Calculated properties

In the lab, FeNi3 (Pm-3m) shows a volume of 11.14 Å³/atom (diffraction). According to PBEsol, FeNi3 (space group Fmmm) has a mean atomic volume of 10.6 Å3/atom.
According to r2SCAN, Ga2Sn2Bi (space group P4/mbm) has a mean atomic volume of 25.1 Å3/atom.
At the PBEsol level, Ag2HgGeSeTe3 (space group Cm) shows a mean atomic volume of 29.7 Å3/atom.
According to r2SCAN+D3(BJ), Ga2TeS (space group P-3m1) has a mean atomic volume of 25.7 Å3/atom.
At the rVV10 level, CoSeBr (space group C2/m) shows a mean atomic volume of 21.2 Å3/atom.
According to PET-OMAD-S (machine-learned potential), CaY2Cu (space group P4/mmm) has a mean atomic volume of 27.4 Å3/atom.
At the PET-OMAD-S (machine-learned potential) level, Y2PtSi (space group P2_1/m) shows a mean atomic volume of 21.7 Å3/atom.
At the PBEsol level, Mg5Pt2 (space group C2/c) shows a mean atomic volume of 18.8 Å3/atom.
At the r2SCAN level, ZrIrAs (space group P-6m2) shows a mean atomic volume of 16.7 Å3/atom.
According to MACE-MPA-0 (machine-learned potential), Ti2Ta2Ru3Cu (space group R3m) has a mean atomic volume of 15.2 Å3/atom.
At the PET-MAD-S 1.6 (machine-learned potential) level, Rb2In2PoTe (space group P-1) shows a mean atomic volume of 40.4 Å3/atom.
At the PET-OMat-S (machine-learned potential) level, W2Ru6SiGe3 (space group I4mm) shows a mean atomic volume of 14.0 Å3/atom.
At the BLYP level, InAu2SbBi2 (space group R3m) shows a mean atomic volume of 30.7 Å3/atom.
According to PET-MAD-S 1.6 (machine-learned potential), Hf3SiN (space group Cmcm) has a mean atomic volume of 15.8 Å3/atom.
According to PET-MAD-S 1.6 (machine-learned potential), PtCu2 (space group P-3m1) has a mean atomic volume of 13.0 Å3/atom.
At the HSE06 level, Ag2Al2SO3 (space group C2) shows a mean atomic volume of 14.7 Å3/atom.
At the HSE06 level, PdSnF6 (space group R-3m) shows a mean atomic volume of 13.3 Å3/atom.
According to WC, ZnTaNbN4 (space group Imma) has a mean atomic volume of 11.8 Å3/atom.
According to r2SCAN, Zn2Cd4S5Se (space group P1) has a mean atomic volume of 23.8 Å3/atom.
According to BLYP, CdZnGe2O6 (space group C2/c) has a mean atomic volume of 14.2 Å3/atom.
According to r2SCAN, Rh3Ga2S2 (space group R-3m) has a mean atomic volume of 15.9 Å3/atom.
According to r2SCAN, Cs3Rb2CuSb2 (space group R-3m) has a mean atomic volume of 42.4 Å3/atom.
According to PBEsol, B8P2As2BiSb3 (space group Pm) has a mean atomic volume of 15.5 Å3/atom.
According to PET-OMat-S (machine-learned potential), Hf5PtZn4 (space group P4/mmm) has a mean atomic volume of 18.1 Å3/atom.